DFT results

## AlIn3N4 in P-43m
RPA@r2SCAN results
ΔHf: -0.38 eV per atom

## TlLiMg3O4 in #8
hybrid DFT (HSE06) results
theoretical energy gap: 3.87 eV

## AgMgBO3 in #2
DFT (r2SCAN) results
theoretical min. direct gap: 2.084 eV

## PbGe8Si3 in #156, at 1 GPa
PET-OMAD-S (machine-learned potential) results
remark: without LO-TO splitting
maximum zone-center phonon frequency (no LO-TO splitting): 384 cm⁻¹

## Si2CSn in #42
BEEF-vdW results
bulk modulus K: 90 GPa

## MgPd2Cu in P4/mmm
DFT (PBEsol) results
second-order elastic constant C13: 113.8 GPa
second-order elastic constant C33: 186.3 GPa
second-order elastic constant C44: 87.66 GPa
ħω_p (directional average): 5.213 eV
intraband plasma frequency ωp (E ∥ ab): 5.455 eV
c-axis Drude plasma frequency: 4.691 eV

## Ti6Ga2C in #123
DFT (PBEsol) results
theoretical energy gap: 0.00 eV

## LiCa2PSe in #123, -3% equibiaxial strain in (001)
hybrid DFT (HSE06) results
theoretical energy gap: 2.08 eV

## N2SeS2O2 in #15, at 2 GPa
r2SCAN+D3(BJ) results
remark: without LO-TO splitting
maximum zone-center phonon frequency (no LO-TO splitting): 1211 cm⁻¹

## CuO in F-43m, +1.2% uniaxial strain along [110]
DFT (r2SCAN) results
atomic volume: 11.1 Å^3/atom
measured: unstrained CuO (C2/c): volume = 9.85 Å³/atom (diffraction)

## CaMgSbI in #166
HSE06+D3 results
theoretical energy gap: 2.09 eV

## ScHgGaAl in #47
DFT (PBEsol) results
atomic volume: 18.0 Å^3/atom

## Mg3BeN2O in #123
DFT (LDA) results
remark: doubtful
hole eff. mass (directional harmonic avg.): 1.207 m0

## SnHg2ZnTe4 in #115
HISS+SOC results
atomic volume: 35.3 Å^3/atom

## CaMgSbCl in #166
PET-OMAD-S+D3(BJ) (machine-learned potential) results
ΔHf: -1.41 eV per atom

## BeCdZn2Se4 in #25
DFT (r2SCAN) results
CBM effective mass: 0.15 m0

## Hf4RhZn in #123, +2% equibiaxial strain in (001)
WC results
N(E) within ~0.2 eV of EF: 0.626 states/eV per atom

## Na5NCl2 in R-3m
LC-ωPBE results
theoretical min. direct gap: 5.339 eV

## Cu2ZnSiO4 in #12
DFT (r2SCAN) results
lowest q = 0 optical phonon frequency ν_opt (minus sign if imaginary): 115.8 cm⁻¹
isotropic average of the lattice thermal conductivity tensor at room temperature: 15.19 W m-1 K-1
average lattice thermal conductivity of the isotopically pure crystal at room temperature: 15.51 W m-1 K-1

## GeSi3 in #59, +3% equibiaxial strain in (001)
Tersoff (force field) results
elastic strain energy: 16.10 meV atom⁻¹
mean in-plane stress σ∥ (positive = tensile): 4.066 GPa

## Ga3AlAs2Bi2 in P3m1
DFT (PBEsol) results
atomic volume: 27.0 Å^3/atom

## AgFeO2 in I-42d
hybrid DFT (HSE06) results
theoretical energy gap: 2.14 eV
measured: AgFeO2 (3-layer polytype, R-3m): optical gap = 1.82 eV (powder, diffuse reflectance)

## ZrZnGe2 in P4/nmm
DFT (LDA) results
atomic volume: 16.2 Å^3/atom

## AgHS in #39, +0.75% equibiaxial strain in (100)
HSE06+D3 results
lowest q = 0 optical phonon frequency ν_opt (minus sign if imaginary): 49.41 cm⁻¹